Calculated properties

Crystal, Space group, Case, Method, Mean atomic volume [Å³ per atom], measured
Ru36O, P3m1, spin-restricted, r2SCAN, 13.4, -
SrAu2Ge2, I4/mmm, -, r2SCAN+rVV10, 21.1, volume 21.05 Å³/atom (diffraction)
GeTa2O6, Pnma, -, r2SCAN, 13.6, -
Zr2RuGa3, P63/mmc, -, r2SCAN, 16.7, -
Ni7Pt5, P2, -, r2SCAN, 12.9, -
Hf36SnSi17C18, P-6m2, -, r2SCAN, 15.6, -
CrAl15Sb12As4, R3m, -, r2SCAN+rVV10, 27.4, -
RhNb15N16, Fmm2, -, r2SCAN, 10.7, -
ZnIn2SeS3, P2/m, -, r2SCAN+rVV10, 23.8, -
Ta5W3, Im-3m, spin-restricted, r2SCAN+rVV10, 16.9, -
Bi2OSe2, C2/m, -, r2SCAN+D4, 25.6, -
TiNb2, Cmcm, spin-restricted, r2SCAN, 17.6, -